First-principles data

We ran mBEEF on BiGaSe2Te (No. 156) (+0.8% biaxial strain in the (0001) plane) and found that its N(E) within ~0.2 eV of EF is 0.045 states/eV per atom. When monoclinic aluminum niobate (+1.5% shear strain between [100] and [010]) is calculated with DFT (PBEsol) (remark: doubtful), the effective mass of electrons is 1.29 m_0. When La4N4NiPd (No. 65) (+2.4% biaxial strain in the (001) plane) is calculated with HSE06 hybrid DFT (remark: doubtful: the average over energy may be far from the value at the Fermi level itself, and can even change the other way), the N(E) within ~0.2 eV of EF is 0.042 states/eV per atom. We ran HSE06 hybrid DFT on B3Nb2Zr2 (No. 12) and found that its N(E) within ~0.2 eV of EF is 0.347 states/eV per atom. We ran rev-vdW-DF2 on AlIn2Se2Te (No. 8) (-3% biaxial strain in the (001) plane) and found that its V/N is 29 Å3/atom. When Cl2F3ISi (No. 64) (at 0.5 GPa) is calculated with rVV10, the effective mass of electrons is 1.29 m_0. When Pb2ZrTiO6 (PZT 50/50) (No. 25) (-1.5% biaxial strain in the (001) plane) is calculated with DFT (PBEsol) (remark: doubtful), the largest Zr–ligand distance in the first coordination shell is 2.426 Å. When CCoMnSi2Y2 (No. 8) (-3% uniaxial strain along [001]) is calculated with r2SCAN meta-GGA, the N(E) within ~0.2 eV of EF is 0.374 states/eV per atom, the strain energy per atom is 8.598 meV atom⁻¹ and the uniaxial stress (tension positive) is -6.115 GPa. When Al3GaInN7Y2 (No. 8) is calculated with PET-OMat-S+D3(BJ) (machine-learned potential), the V/N is 13 Å3/atom. We ran TM on AgNi3Sn3 (No. 8) and found that its N(E) within ~0.2 eV of EF is 0.520 states/eV per atom. We ran r2SCAN meta-GGA on Mg4S7SeZn4 (No. 156) (+3% biaxial strain in the (10-10) plane) and found that its strain energy per atom is 12.98 meV atom⁻¹ and its avg. in-plane stress (+ = tension) is 3.233 GPa. When GeIn2Te4 (No. 82) is calculated with HSE06 hybrid DFT, the formation energy is -0.2 eV atom⁻¹. When SrAuIn (Pnma) (+0.75% biaxial strain in the (001) plane) is calculated with PET-OMat-S (machine-learned potential), the strain energy per atom is 0.470 meV atom⁻¹ and the avg. in-plane stress (+ = tension) is 0.344 GPa. We ran HSE06 hybrid DFT on ZnB2O4 (zinc metaborate) (No. 87) and found that its effective mass of electrons is 0.64 m_0. We ran mBJ on Cd7MnSeTe7 (No. 25) and found that its net magnetic moment μ is 0.3 μB per atom. When LaZrP2 (R-3m) is calculated with DFT (PBEsol), the N(E) within ~0.2 eV of EF is 0.402 states/eV per atom and the average band velocity magnitude at EF is 5.938 10⁵ m/s. We ran rVV10 on CClN (I4mm) (at 1.5 GPa) and found that its calculated smallest direct gap is 4.673 eV. We ran DFT (PBEsol) on Mg5Zn2Se3Te4 (R3m) and found that its harmonic mean of the directional hole effective masses is 0.382 m_0. When As5BGa2In2 (No. 5) is calculated with r2SCAN meta-GGA, the energy difference ΔE with respect to the I-4m2 ordered configuration is -0.870 meV atom⁻¹. We ran PBEsol+D3(BJ) on SiS2 (C2/m) (remark: doubtful) and found that its effective mass of electrons is 0.38 m_0. In experiments on unstrained MnNi (Pm-3m), the volume is 13.23 Å³/atom (diffraction). When B2 MnNi (No. 221) (+0.5% biaxial strain in the (001) plane) is calculated with r2SCAN meta-GGA, the V/N is 13 Å3/atom. We ran r2SCAN meta-GGA on In6Rh4Sc3Zr3 (No. 38) and found that its unit-cell edge length a is 6.666 Å, its unit cell dimension b is 12.88 Å, its unit cell dimension c is 7.435 Å, its volumetric mass density is 7.851 g/cm^3, its nearest-neighbor distance averaged over all atoms is 2.826 Å and its shortest bond length from Sc to its first coordination sphere is 2.774 Å. We ran r2SCAN meta-GGA on AgAuTi6 (No. 200) and found that its N(E) within ~0.2 eV of EF is 0.988 states/eV per atom. When Cu3Mn3Se8 (No. 166) (spins up-up-down) is calculated with HSE06 hybrid DFT, the net magnetic moment μ is 0.1 μB per atom.